Calculated properties

- LiMg2Ag in Fm-3m, uniaxial strain ∥ [111]: +0.75%: PBE V/N 18.7 Å3/atom
- Ge3SiO8 in C2/m: r²SCAN V/N 8.9 Å3/atom
- Li2CdGe in Fm-3m: r²SCAN V/N 16.3 Å3/atom
- CdZn4Te5 in R3m: Stillinger-Weber (force field) V/N 29.4 Å3/atom
- InSe in I4/mcm, uniaxial strain ∥ [001]: -2%: r²SCAN V/N 28.1 Å3/atom
- Mo2CSi in R-3m: PBEsol V/N 12.6 Å3/atom
- ScGaN2 in R-3m, +1% isotropic strain within the (0001) plane: PBE V/N 10.8 Å3/atom
- AsCl3 in P212121, -3% uniaxial strain along [001]: MACE-MPA-0+D3(BJ) (machine-learned potential) V/N 30.3 Å3/atom
- YVAs2 in P4/mmm, +1.5% isotropic strain within the (001) plane: MACE-MPA-0 (machine-learned potential) V/N 21.6 Å3/atom
- YScN2 in P4/mmm: PET-MAD-S 1.6 (machine-learned potential) V/N 13.1 Å3/atom
- GaPSe4 in I-4, -2.4% isotropic strain within the (001) plane: RPBE V/N 29.7 Å3/atom
- ZrNb3Si4 in Pm: PBE V/N 16.0 Å3/atom
- Cd5ZnP2BiAs in Amm2, +1.5% isotropic strain within the (001) plane: MACE-MPA-0 (machine-learned potential) V/N 27.8 Å3/atom
- Fe2Ni in C2/m, -1% biaxial strain in the (001) plane: PBEsol V/N 10.8 Å3/atom
- Sr3SnTi2O9 in Cmmm: rigid-ion Morse (force field) V/N 12.5 Å3/atom
- Cs2SnBr3I3 in Fmm2, +2.4% biaxial strain in the (100) plane: PET-MAD-S 1.6+D3(BJ) (machine-learned potential) V/N 39.9 Å3/atom
- WO3 in Pm-3m, +1% uniaxial strain along [001]: PBEsol V/N 13.9 Å3/atom; vs expt.: unstrained WO3 (P21/c): volume 13.24 Å³/atom (diffraction)
- AlGaO3 in R3c, +2% isotropic strain within the (11-20) plane: MACE-MPA-0 (machine-learned potential) V/N 9.6 Å3/atom
- TiWGa6 in C2/m: PBE V/N 15.6 Å3/atom
- wurtzite InAs in P63mc: r2SCAN+rVV10 V/N 28.1 Å3/atom; vs expt.: InAs (F-43m): volume 27.79 Å³/atom (diffraction)
- MnNi2 in I4/mmm: MEAM (force field) (remark: not the ground state) V/N 11.4 Å3/atom
- cubic perovskite AgTaO3, -1% isotropic strain within the (001) plane: CHGNet 0.3.0 (machine-learned potential) V/N 12.6 Å3/atom; vs expt.: unstrained AgTaO3 (R3c): volume 12.10 Å³/atom (diffraction)
- TiRu3O8 in P2/m: PBEsol V/N 10.3 Å3/atom
- V5Ge3 in I4/mcm: PBEsol V/N 13.4 Å3/atom; vs expt.: V5Ge3 (P63/mcm): volume 14.23 Å³/atom (diffraction)
- Cu3Rh in R-3m: MACE-MPA-0 (machine-learned potential) V/N 12.8 Å3/atom
- α-GeTe in R3m: LDA V/N 25.7 Å3/atom; vs expt.: GeTe (Fm-3m): volume 27.27 Å³/atom (diffraction)
- Tb3Ni13B2 in P6/mmm: PBE V/N 12.8 Å3/atom; vs expt.: volume 12.86 Å³/atom (diffraction)
- La3NbO7 in Cmcm, +1% isotropic strain within the (001) plane: PET-OMat-S+D3(BJ) (machine-learned potential) V/N 15.1 Å3/atom; vs expt.: unstrained La3NbO7 (Cmcm): volume 15.01 Å³/atom (diffraction)
- Pt2Co2GeSi3 in Pm: PBEsol V/N 13.5 Å3/atom
- rock-salt PbSe in Fm-3m: r²SCAN V/N 29.4 Å3/atom; vs expt.: volume 28.67 Å³/atom (298 K, diffraction)
- PbSiGe2 in Pmm2, uniaxial strain ∥ [100]: -1.6%: PBE V/N 27.3 Å3/atom
- PbZnSe2 in R3m, pressurized to 3 GPa: PET-MAD-S 1.6 (machine-learned potential) V/N 27.8 Å3/atom